Simulation summary

r2SCAN run on Y₂Ni₁₂P₇ in No. 174 finished: calculated band-gap energy = 0.00 eV
r2SCANh run on La7Ti8RuSb8O48 in C2 finished: net magnetization = 0.04 μB per atom
HSE06 run on Sr₃PbNiO₆ in No. 167 finished: calculated band-gap energy = 3.78 eV
HSE06 run on Na₂ZnRhO₄ in No. 10 finished: E_form = -1.30 eV atom⁻¹
r2SCAN run on tetragonal As₂O₅ finished: ε_STH − ε_VBM = 2.04 eV, self-trapping energy E_ST of a hole = 0.798 eV
r2SCAN+rVV10 run on Li₂Ti₂Sb₂O in No. 139 finished: net magnetization = 0.00 μB per atom
r2SCAN+U run on PdV2O6 in C2/c finished: shear modulus = 19 GPa, Young's modulus (Y) = 51 GPa
r2SCAN run on VRuP in No. 62, no spin finished: density ρ = 7.85 g/cc, cohesive energy = 5.52 eV atom⁻¹, D(E_F) = 0.371 per eV per atom
r2SCAN run on YCuAl in P-62m finished: mean E_vac for a set of vacancies = 1.56 eV
vdW-DF3-opt2 run on Y₂OBr₂ in No. 166 finished: density ρ = 5.37 g/cc, ΔE vs. competing phases = 134 meV atom⁻¹, D(E_F) = 0.10 per eV per atom
HSE06, as a correction to r2SCAN+rVV10 run on Hg2ZnTe3 in Cc, (010) surface finished: HSE06 ionisation potential (IP) = 5.36 eV, depth of the HSE06 conduction band edge below the vacuum level at the most stable surface = 4.70 eV
r2SCAN run on Ir₂MnSi in No. 139 finished: mean E_vac for a set of vacancies = 0.59 eV
r2SCAN run on TcCo₂Ga₈ in No. 65 finished: density ρ = 7.14 g/cc, ΔE vs. competing phases = 66 meV atom⁻¹, cohesive energy = 3.65 eV atom⁻¹, D(E_F) = 0.57 per eV per atom
HSE06 with spin-orbit coupling run on Ag₂HgSnTe₃S in No. 8 finished: conduction-band-edge spin splitting calculated with HSE06 = 68 meV, coefficient of the k-linear term in the conduction-band-edge spin splitting calculated with HSE06 = 1.95 eV Å, Rashba contribution to the spin texture at the conduction band edge (HSE06) = 92 %, uniaxial spin fraction at the CB edge (HSE06) = 69 %, HSE06 overall share of conduction-band-edge spins along a single axis = 66 %, HSE06 VBM valley splitting = 0.000 meV
r2SCAN+rVV10 run on V₃WTe₇Se in No. 160 finished: lowest formation energy of an A_B + B_A antisite defect pair = 0.56 eV
r2SCAN+rVV10 run on Ba₃OSe₂ in No. 15 finished: shear modulus = 17 GPa, Young's modulus (Y) = 44 GPa
r2SCAN+rVV10 run on Ag2SnSe2S in Cmc21 finished: density ρ = 5.58 g/cc, ΔE vs. competing phases = 39 meV atom⁻¹, cohesive energy = 3.31 eV atom⁻¹
r2SCAN+rVV10 run on InAsSe in No. 62 finished: donor level depth E_C − E_D (hydrogenic model) = 21.3 meV, donor Bohr radius = 26.3 Å, static relative permittivity ε_r screening a point charge = 12.5
HSE06+D3 run on Pb₂₃ZnO₂₄ in No. 38 finished: average volume per atom = 19.0 Å^3/atom
r2SCAN run on Na2ZnSiO4 in Pc finished: E_form = -2.35 eV atom⁻¹
vdW-DF-cx run on 1T-RhTe₂ finished: average volume per atom = 23.6 Å^3/atom; vs measured: RhTe2 (Pa-3): volume = 22.27 Å³/atom (diffraction)
r2SCANh run on Bi₃Ta₁₂O₃₂(AsO₄) in No. 8 finished: net magnetization = 0.00 μB per atom
RPBE run on LiPd₇(111) surface in No. 225 finished: hydrogen adsorption energy calculated with the RPBE functional = -0.56 eV, oxygen adsorption energy calculated with the RPBE functional = 1.08 eV, ΔE_H* − ΔE_O* (RPBE) = -1.64 eV
r2SCAN run on YHf3O in Pm-3m finished: shear modulus = 56 GPa, Young's modulus (Y) = 145 GPa
r2SCAN run on CdIn₂F₄ in No. 139 finished: clamped-ion permittivity ε_∞ computed with the r2SCAN functional = 7.39
r2SCAN+DMFT at 600 K with a fixed double counting run on tetragonal Heusler Rh₂FeSn, double counting: fixed, kelvin: 600 finished: percentage of magnetic-ion-derived states at the poorer edge of the DMFT gap E_g, reported as 0 if E_g is zero or set by a wide band = 0.00 %
r2SCAN run on Ir2Al3 in I4/mmm finished: calculated band-gap energy = 0.00 eV
RPBE run on L12 FePd₃(111) surface finished: hydrogen adsorption energy calculated with the RPBE functional = -0.31 eV, nitrogen adsorption energy calculated with the RPBE functional = 0.80 eV, ΔE_H* − ΔE_N* (RPBE) = -1.107 eV
r2SCAN+rVV10 run on Al₆Ge₅ in No. 167, neutral V(Al) finished: total magnetic moment difference (cell with one vacancy minus perfect cell) = 0.00 Bohr magnetons
r2SCAN+rVV10 run on MgHg3S4 in P-43m finished: average volume per atom = 24.8 Å^3/atom
r2SCAN run on Sr₃Pt₂Ga in No. 63 finished: average volume per atom = 28.2 Å^3/atom
r2SCAN run on MgCrO₄ in No. 12 finished: shear modulus = 43 GPa, Young's modulus (Y) = 112 GPa